| crystal | symmetry | case | measured | functional | remark | result |
|---|---|---|---|---|---|---|
| F5SrY | #2 | - | - | G0W0+BSE | - | binding energy of the first direct exciton 1.436 eV; energy of the first bright exciton 8.421 eV; n at 589 nm including e–h interaction 1.449 |
| Pb2SeTe | R-3m | -3% biaxial strain in the (0001) plane | unstrained PbSe0.5Te0.5 (alloy, Fm-3m): band gap 0.3 eV (300 K, optical gap) | HISS+SOC | - | theoretical electronic band gap 0.0 eV |
| AuInZr | #194 | - | - | PET-OMAD-S (machine-learned potential) | - | arithmetic mean of the Voigt and Reuss shear moduli 28.37 GPa; isotropic Young's modulus in the Voigt–Reuss–Hill (VRH) scheme 78.76 GPa; total-energy difference E − E_F-43m 29.83 meV/atom; νH 0.388; longitudinal wave velocity of the polycrystalline aggregate 3.717 km s⁻¹; polycrystalline shear wave velocity 1.590 km s⁻¹ |
| PRhSe | #198 | at 10 GPa | - | OFR2 | - | theoretical electronic band gap 1.4 eV |
| PtTa | #63 | - | PtTa (phase not stated): band gap 0 eV (a metal, no gap) | hybrid DFT (HSE06) | - | theoretical electronic band gap 0.0 eV |
| N6PSbZn4 | #8 | - | - | DFT (PBEsol) | - | theoretical electronic band gap 1.2 eV |
| hexagonal B2Os | - | - | B2Os (Pmmn): volume 9.18 Å³/atom (diffraction) | r2SCAN+SOC | - | V/N 9 Å³/atom |
| CrLiO2 | #63 | - | - | hybrid DFT (HSE06) | - | net magnetic moment μ 0.0 Bohr magnetons per atom |
| HgS6SeZn6 | #160 | - | - | DD-r2SCANH+SOC | - | theoretical electronic band gap 2.3 eV |
| CoIrNbRu | #47 | -1.6% biaxial strain in the (001) plane | - | WC | - | density of states N(E) averaged over approximately EF ± 0.2 eV 0.867 states/eV per atom; average vF 4.001 10⁵ m/s |
| Ti2Zn | #194 | - | - | MACE-MPA-0 (machine-learned potential) | - | E_form -0.1 eV atom⁻¹ |
| InO4W | #12 | - | - | PET-OMat-S (machine-learned potential) | doubtful: it relaxed to a cell whose proportions differ from the given one's by over 8% | arithmetic mean of the Voigt and Reuss shear moduli 75.98 GPa; isotropic Young's modulus in the Voigt–Reuss–Hill (VRH) scheme 200.1 GPa; maximum zone-centre vibrational frequency of the computational cell 770.6 1/cm; νH 0.317; longitudinal wave velocity of the polycrystalline aggregate 5.980 km s⁻¹; polycrystalline shear wave velocity 3.099 km s⁻¹ |
| Al3SbS4Se2 | Cm | - | - | vdW-DF3-opt1 | - | theoretical lowest direct bandgap 1.888 eV |
| BaF6Ge | #166 | on the lattice of BaSiF6 | - | r2SCANh | - | theoretical lowest direct bandgap 8.335 eV |
| AgGeHgNaSSe3 | #1 | - | - | DSH+SOC | - | theoretical lowest direct bandgap 1.607 eV |
| SrAg2Zn2 | I4/mmm | - | - | DFT (PBEsol) | - | E_form -0.2 eV atom⁻¹ |